{"formula": "monoclinic Bi3 Br2 I1 Sr6", "sg": "#12", "xc": "r2SCAN meta-GGA", "atomic volume [A^3/atom]": 39.2}
{"formula": "tetragonal Au1 Mg3 Pt2", "sg": "#123", "case": "at p = 3 GPa", "xc": "CHGNet 0.3.0 (machine-learned potential)", "remark": "doubtful: it relaxed to a cell whose proportions differ from the given one's by over 8%", "atomic volume [A^3/atom]": 16.2}
{"formula": "rhombohedral Ag3 S1 Se3 Ta1", "sg": "#160", "xc": "DFT (PBEsol)", "atomic volume [A^3/atom]": 27.9}
{"formula": "tetragonal Cd1 Li2 Sn1 Te4", "sg": "#121", "xc": "HISS", "atomic volume [A^3/atom]": 32.5}
{"formula": "trigonal C1 In1 N1 Si1", "sg": "#156", "xc": "SCAN", "atomic volume [A^3/atom]": 12.5}
{"formula": "tetragonal Nb1 Ru1 Zr1", "sg": "#107", "xc": "r²SCAN+SOC", "atomic volume [A^3/atom]": 17.7}
{"formula": "rhombohedral Ge8 S1 Se3 Te4", "sg": "#166", "xc": "r2SCAN meta-GGA", "atomic volume [A^3/atom]": 24.1}
{"formula": "cubic Cs1 K1 Te1", "sg": "#216", "xc": "r2SCAN meta-GGA", "atomic volume [A^3/atom]": 53.7}
{"formula": "monoclinic Br2 H4 O2 V1", "sg": "#12", "xc": "DFT (PBEsol)", "remark": "not the ground state", "atomic volume [A^3/atom]": 15.1}
{"formula": "rhombohedral Ga1 Ru1 Sr2", "sg": "#160", "xc": "r2SCAN meta-GGA", "atomic volume [A^3/atom]": 33.0}
{"formula": "tetragonal ordered Zn0.5Cd0.5O", "sg": "#123", "case": "uniaxial strain ∥ [001]: +3.6%", "xc": "DFT (PBEsol)", "atomic volume [A^3/atom]": 11.6}
{"formula": "orthorhombic ordered Zr3Se0.5S1.5", "sg": "#38", "xc": "rVV10", "atomic volume [A^3/atom]": 20.6}
{"formula": "cubic La4 O1", "sg": "#221", "xc": "HISS", "atomic volume [A^3/atom]": 29.0}
{"formula": "Al4CO4", "sg": "Cmc21", "case": "+2% uniaxial strain along [010]", "xc": "r²SCAN+D3(BJ)-ATM", "atomic volume [A^3/atom]": 12.4, "experiment": "unstrained Al4CO4 (Cmc21): volume = 12.46 Å³/atom (diffraction)"}
{"formula": "trigonal Al1 Bi2 Ga3 P2", "sg": "#156", "xc": "OFR2", "atomic volume [A^3/atom]": 25.3}
{"formula": "trigonal In4 N2 P1 Sb1", "sg": "#156", "case": "under biaxial strain of -3% in the (0001) plane", "xc": "DFT (PBEsol)", "atomic volume [A^3/atom]": 21.0}
{"formula": "α-BeO", "case": "uniaxial strain ∥ [11-20]: +1%", "xc": "Tersoff (force field)", "atomic volume [A^3/atom]": 7.5, "experiment": "unstrained BeO (P63mc): volume = 6.90 Å³/atom (diffraction)"}
{"formula": "monoclinic Ag2 Ge1 S3", "sg": "#9", "xc": "r2SCAN meta-GGA", "atomic volume [A^3/atom]": 22.2, "experiment": "Ag2 Ge1 S3 (Cmc21): volume = 22.06 Å³/atom (diffraction)"}
{"formula": "ScAlN2", "sg": "R-3m", "case": "-2.4% uniaxial strain along [11-20]", "xc": "PET-OMAD-S (machine-learned potential)", "atomic volume [A^3/atom]": 9.6}
{"formula": "tetragonal Ag1 Al2 Pt2 Ru1", "sg": "#115", "xc": "r2SCAN meta-GGA", "atomic volume [A^3/atom]": 17.5}
{"formula": "Hf2Ti2Al3", "sg": "P6/mmm", "xc": "r2SCAN meta-GGA", "atomic volume [A^3/atom]": 17.6}
{"formula": "cubic Cu6 In2 N1", "sg": "#225", "xc": "HISS", "atomic volume [A^3/atom]": 13.5}
{"formula": "HfZr4Zn", "sg": "P4/mmm", "xc": "r2SCAN meta-GGA", "atomic volume [A^3/atom]": 21.6}
{"formula": "orthorhombic As1 Ca1 P3 Pd2", "sg": "#44", "case": "under biaxial strain of +1.2% in the (001) plane", "xc": "BEEF-vdW", "atomic volume [A^3/atom]": 21.0}